{"formula": "TiNb2MoN4", "sg": "P3m1, No. 156", "xc": "PET-MAD-S 1.6 (machine-learned potential)", "lowest zone-center optical phonon frequency (negative if imaginary) [cm⁻¹]": 129.8}
{"formula": "Re3Mn3Sn2", "sg": "Pm, No. 6", "xc": "r2SCAN", "mean density of states in a window of roughly ±0.2 eV centred on EF [states/eV per atom]": 0.632, "degree of spin polarisation around EF [%]": -13.95, "maximum atom-resolved spin moment [Bohr magnetons]": 3.140}
{"formula": "AgO2", "sg": "Cmcm, No. 63", "case": "lattice fixed to that of CuO2", "xc": "PBE+D3(BJ)", "mean nearest-neighbor separation [angstrom]": 1.998, "mean bond length between the Ag site and its 4 nearest neighbours [angstrom]": 2.004}
{"formula": "LiAg2Al", "sg": "P4/mmm, No. 123", "case": "ordered, space group P4/mmm, 67% unlike pairs", "xc": "PBEsol+D3(BJ)", "remark": "doubtful: it includes the strain energy of another functional's geometry", "ΔE relative to the Fm-3m configuration [meV atom⁻¹]": 15.31}
{"formula": "Sr2TiRuO6", "sg": "P4/mbm, No. 127", "xc": "MACE-MPA-0 (machine-learned potential)", "average volume per atom [Å3/atom]": 12.4}
{"formula": "InGa2As3", "sg": "C222, No. 21", "xc": "rSCAN", "remark": "doubtful: it includes the strain energy of another functional's geometry", "ΔHf [eV atom⁻¹]": -0.42}
{"formula": "ScBiSb2S6", "case": "free-standing 2D crystal", "xc": "GLLB-SC", "electron effective mass m* [m_0]": 0.30}
{"formula": "ordered Sc0.5Al0.5N", "sg": "C2/m, No. 12", "xc": "PBE", "ΔHf [eV atom⁻¹]": -1.45}
{"formula": "GeSi6", "sg": "R3m, No. 160", "case": "+2% biaxial strain in (0001), no Poisson relaxation", "xc": "GFN1-xTB (tight binding)", "hole effective mass (harmonic mean over directions) [m_0]": 0.303, "strain energy [meV atom⁻¹]": 10.36, "mean in-plane normal stress in the tension-positive convention [GPa]": 3.473}
{"formula": "CdPbPSb", "sg": "R3m, No. 160", "xc": "PBEsol", "mean density of states in a window of roughly ±0.2 eV centred on EF [states/eV per atom]": 0.386, "avg. Fermi velocity vF [10⁵ m/s]": 4.457}
{"formula": "Li2TaNbO6", "sg": "R-3, No. 148", "case": "+2.4% axial strain in the [0001] direction", "xc": "MACE-MPA-0 (machine-learned potential)", "average volume per atom [Å3/atom]": 11.1}
{"formula": "alpha-AlH3", "xc": "PW91", "theoretical lowest direct bandgap [eV]": 2.339, "experiment": "optical gap 3.72 eV (powder, UV-vis diffuse reflectance absorption edge)"}
{"formula": "siderite (FeCO3)", "sg": "R-3c", "case": "+1% biaxial strain in the (11-20) plane", "xc": "PBEsol", "cell length a [angstrom]": 4.699, "c lattice constant [angstrom]": 15.04, "mass per unit volume [g/cm³]": 4.053, "mean nearest-neighbor separation [angstrom]": 1.454, "shortest center-to-vertex distance in the C coordination polyhedron [angstrom]": 1.292, "distance from carbon to the furthest atom in its first coordination sphere [angstrom]": 1.293, "experiment": "unstrained FeCO3 (siderite, R-3c): a = 4.689, c = 15.373 Å, density 3.9 g/cm³"}
{"formula": "InGaAl2O6", "sg": "R3, No. 146", "xc": "MACE-MPA-0+D3(BJ) (machine-learned potential)", "bulk modulus B [GPa]": 207}
{"formula": "ZrRuP", "sg": "Pnma, No. 62", "case": "uniaxially strained by +1% along [001], zero transverse strain", "xc": "r2SCAN", "theoretical Eg [eV]": 0.00, "experiment": "unstrained ZrRuP (C37, Pnma): band gap 0 eV (a metal, no gap)"}
{"formula": "Ta2O5", "sg": "Cmmm, No. 65", "case": "(001)-plane biaxial strain: +1.5%", "xc": "PET-MAD-S 1.6 (machine-learned potential)", "average volume per atom [Å3/atom]": 14.2, "experiment": "unstrained Ta2O5 (Pmmm): volume 12.73 Å³/atom (diffraction)"}
{"formula": "KAgCl2", "sg": "P-3m1, No. 164", "xc": "rSCAN", "electron effective mass m* [m_0]": 0.39}
{"formula": "ScTaO4", "sg": "P-4m2, No. 115", "case": "at 5 GPa", "xc": "LDA", "remark": "doubtful", "mean nearest-neighbor separation [angstrom]": 1.990, "shortest center-to-vertex distance in the Ta coordination polyhedron [angstrom]": 1.958, "distance from tantalum to the furthest atom in its first coordination sphere [angstrom]": 1.958}
{"formula": "CrAl2N3", "sg": "Pmmn, No. 59", "xc": "PBEsol", "remark": "not the ground state", "mass per unit volume [g/cm³]": 4.888, "mean nearest-neighbor separation [angstrom]": 2.014, "cell length a [angstrom]": 2.863, "cell parameter along the b axis [angstrom]": 4.060, "c lattice constant [angstrom]": 8.651, "mean bond length between the Cr site and its 6 nearest neighbours [angstrom]": 2.055}
{"formula": "Ge3C", "sg": "P-6m2", "xc": "MACE-MPA-0 (machine-learned potential)", "second-order elastic constant C44 [GPa]": 25.86}
{"formula": "Ta2TiAl9", "sg": "Fmmm", "xc": "PBE", "mean density of states in a window of roughly ±0.4 eV centred on EF [states/eV per atom]": 0.271}
{"formula": "SrRuO3", "sg": "I4/mcm, No. 140", "xc": "PBEsol", "total magnetic moment per atom [μB/atom]": 0.35, "experiment": "SrRuO3 (GdFeO3-type orthorhombic perovskite, Pnma): saturation moment per atom 0.32 μB (approximate)"}
{"formula": "Mg2HfZrO6", "sg": "Fm-3m, No. 225", "xc": "PBEsol", "average volume per atom [Å3/atom]": 13.3}
{"formula": "NbW3S4Se4", "sg": "Pm", "xc": "PET-OMat-S (machine-learned potential)", "remark": "doubtful: it includes the strain energy of another functional's geometry", "ΔHf [eV atom⁻¹]": -0.73}
{"formula": "cubic double perovskite Sr2CdWO6", "sg": "Fm-3m, No. 225", "case": "at 2 GPa", "xc": "PBE", "cell length a [angstrom]": 8.284, "mass per unit volume [g/cm³]": 6.630, "mean nearest-neighbor separation [angstrom]": 2.154, "mean bond length between the Cd site and its 6 nearest neighbours [angstrom]": 2.220}
{"formula": "Sr2HfZrO6", "sg": "P4/mmm, No. 123", "xc": "AM05", "remark": "doubtful: it includes the strain energy of another functional's geometry", "ΔHf [eV atom⁻¹]": -3.26}
{"formula": "In2Ga6TeSe7", "sg": "P3m1", "case": "+5.4% shear strain between [1-100] and [0001]", "xc": "LDA", "hole effective mass (harmonic mean over directions) [m_0]": 0.129, "strain energy [meV atom⁻¹]": -0.511, "stress in shear [GPa]": -0.129}
{"formula": "CoPt2Ni", "sg": "Cmmm", "case": "-1% biaxial strain in the (010) plane", "xc": "PBEsol", "theoretical Eg [eV]": 0.00}
{"formula": "ordered Sn0.5Si0.5O2", "sg": "Cmmm, No. 65", "case": "(010)-plane biaxial strain: +1%", "xc": "PBEsol", "lowest zone-center optical phonon frequency (negative if imaginary) [cm⁻¹]": 152.0, "direction-averaged optical dielectric constant": 4.176, "polarization-averaged long-wavelength refractive index": 2.044}
{"formula": "CsCaBr3", "sg": "P63/mmc", "xc": "PBE", "remark": "without LO-TO splitting", "highest-frequency Γ mode without LO–TO splitting [cm⁻¹]": 266}
{"formula": "ScInSi2O7", "sg": "C2, No. 5", "xc": "PBE", "hole effective mass (harmonic mean over directions) [m_0]": 2.427}
{"formula": "marcasite-type RuSb2", "case": "(001)-plane biaxial strain: +2.4%", "xc": "PBE", "distance from ruthenium to the furthest atom in its first coordination sphere [angstrom]": 2.711, "relative change in the (001) interplanar spacing [%]": -1.104}